Simulation summary

Compound & Space group & Case & measured & Method & Remark & Result \\
\hline
AlCu & R-3m & (10-10) surface, 4.8 Å film & - & GGA-PBE & - & surface energy γ 1.02 J/m2 \\
orthorhombic ordered AlAs₀.₅Sb₀.₅ & #31 & - & - & HSE06@PBE & - & calculated band gap E_g 1.53 eV \\
tetragonal WPbO₄ & - & - & - & GGA-PBEsol & - & highest zone-center phonon frequency of the computed cell 894.6 cm-1 \\
orthorhombic Rh₅Ti₃ & #55 & Pd at the Rh position (next to 6 Rh and 6 Ti), 10% Pd & - & GGA-PBE & doubtful: the average over energy may be far from the value at the Fermi level itself, and can even change the other way & near-Fermi-level density of states (DOS, window half-width ≈ 0.4 eV) 0.537 states/eV per atom \\
orthorhombic Li₅NaS₆ & #38 & - & - & PET-OMat-S (machine-learned potential) & - & formation energy per atom -0.89 eV/atom \\
orthorhombic Zn₂CdS₂Se & #44 & Cl at the Se position, 1 in 5 & - & GGA-PBE & - & length of lattice vector a 3.980 Å; b lattice parameter 4.038 Å; lattice constant c 17.48 Å; mean distance between the dopant and its 4 nearest neighbours 2.687 Å; relative change in volume per atom 1.267 % \\
AuCu3-type YSn3 & Pm-3m & - & formation enthalpy -209.2 kJ/mol (calorimetry) & GGA-PBE & doubtful: it includes the strain energy of another functional's geometry & formation energy per atom -0.42 eV/atom \\
Ga3Al2As5 & Cm & - & - & r²SCAN & - & length of lattice vector a 6.947 Å; b lattice parameter 4.012 Å; lattice constant c 16.52 Å \\
tetragonal Pb₂Pd & #140 & (101) facet, 4.5 Å film & - & GGA-PBE & - & ⟨d_NN⟩ 2.818 Å; film thickness measured between the outermost atomic centers 3.080 Å; minimum atomic pair distance r_min 2.800 Å \\
berndtite (SnS₂) & #164 & 2D sheet, 2 layers & - & PBE+D3(BJ) & - & effective mass of electrons 0.39 mₑ \\
tetragonal ordered Ge₀.₂₅Si₀.₇₅O₂ & #81 & neutral O vacancy (next to 1 Ge and 1 Si), 24-atom cell & - & GGA-PBEsol & - & mean outward relaxation of the nearest neighbours around the defect -0.306 Å; maximum displacement of a host atom from its unrelaxed position 0.751 Å \\
hexagonal GaRhTh & #189 & (101̄0) facet, 6.1 Å film & - & GGA-PBEsol & - & surface energy γ 1.63 J/m2 \\
trigonal VMnCS & #156 & N at the C position (next to 6 V), 25% N & - & GGA-PBEsol & - & near-Fermi-level density of states (DOS, window half-width ≈ 0.4 eV) 0.698 states/eV per atom; electron spin polarization in an energy window around E_F 4.04 %; net spin magnetic moment per cell 7.736 μ_B; maximum atom-resolved spin moment 2.029 μ_B \\
monoclinic BiInF₄ & #4 & - & - & SevenNet-0 (machine-learned potential) & doubtful: it relaxed to a cell whose proportions differ from the given one's by over 8% & formation energy per atom -2.14 eV/atom \\
3R-TaS₂ & - & 2D sheet, 4 layers & - & rev-vdW-DF2 & - & calculated band gap E_g 0.00 eV \\
MgSiO3 & C2/m & (100) surface, 10.3 Å film & - & GGA-PBEsol & - & surface energy γ 1.12 J/m2 \\